According to PBEsol, GeBiSbS4 in I-4m2 has an average volume per atom of 23 A^3/atom. According to PET-MAD-S 1.6 (machine-learned potential), Cd4SSeTe2 in Pm (+0.5% uniaxial strain along [010]) has an average volume per atom of 31 A^3/atom. At the PBEsol level, indium niobate in Cmmm (at 15 GPa) shows an average volume per atom of 11 A^3/atom. Experiment gives InNbO4 (P2/c) at ambient pressure a volume of 11.96 Å³/atom (diffraction). At the PET-MAD-S 1.6 (machine-learned potential) level, AgCu2AuSn2 in I4mm (ε_biax = +2% in the (100) plane) shows an average volume per atom of 19 A^3/atom. At the MACE-MPA-0+D3(BJ) (machine-learned potential) level, Ba2TiSnO6 in P4/mmm (-1.5% biaxial strain in the (001) plane) shows an average volume per atom of 13 A^3/atom. At the PBE level, GaAlAsBi in R3m (-0.5% biaxial strain in the (11-20) plane) shows an average volume per atom of 28 A^3/atom. At the PBEsol level, CuSe in F-43m shows an average volume per atom of 20 A^3/atom. In experiments on CuSe (P63/mmc), the volume is 19.31 Å³/atom (diffraction). At the MACE-MPA-0 (machine-learned potential) level, In3Ga2AlP6 in Cm shows an average volume per atom of 24 A^3/atom. At the PET-OMAD-S (machine-learned potential) level, yttrium scandate in C2/m (at 12 GPa) shows an average volume per atom of 11 A^3/atom. At the PBE level, LaIr3GeSi in P6/mmm shows an average volume per atom of 18 A^3/atom. At the PBE level, MgZnSe2 in R-3m shows an average volume per atom of 20 A^3/atom. According to PBEsol, WSnS4 in Imma (+0.5% [010] uniaxial strain) has an average volume per atom of 22 A^3/atom. At the PET-MAD-S 1.6+D3(BJ) (machine-learned potential) level, Sr2ZrTiO6 in I4/m shows an average volume per atom of 13 A^3/atom. At the Tersoff (force field) level, Si in Ia-3 shows an average volume per atom of 18 A^3/atom. When it is measured, the volume is 18.26 Å³/atom (diffraction). According to PBE+D3(BJ), AuO2 in Cmcm has an average volume per atom of 14 A^3/atom. According to r2SCAN, HfMo2N3 in C2/m (C2/m order with 33% unlike pairs) has an average volume per atom of 11 A^3/atom. According to r2SCAN, SnPbGe2 in Pmn21 has an average volume per atom of 30 A^3/atom. At the SevenNet-l3i5 (machine-learned potential) level, β-lithium sulphate (-1% [010] uniaxial strain) shows an average volume per atom of 12 A^3/atom. When unstrained Li2SO4 (P21/c) is measured, the volume is 11.70 Å³/atom (diffraction). According to PBE, Mn6InSb in P-6m2 (spins alternating (0001) planes) has an average volume per atom of 14 A^3/atom. At the RPBE level, alpha-iron disilicide shows an average volume per atom of 13 A^3/atom. Experimentally, it has a volume of 12.88 Å³/atom (diffraction). According to PET-MAD-S 1.6+D3(BJ) (machine-learned potential), BeSc2P2S in P-6m2 (at 1.5 GPa) has an average volume per atom of 21 A^3/atom. At the rev-vdW-DF2 level, WMoS2Te2 in P3m1 shows an average volume per atom of 21 A^3/atom. According to GFN1-xTB (tight binding), SnSi7C8 in Cm has an average volume per atom of 12 A^3/atom. At the r2SCAN+rVV10 level, GeBi2S2Te2 in I-4m2 shows an average volume per atom of 29 A^3/atom.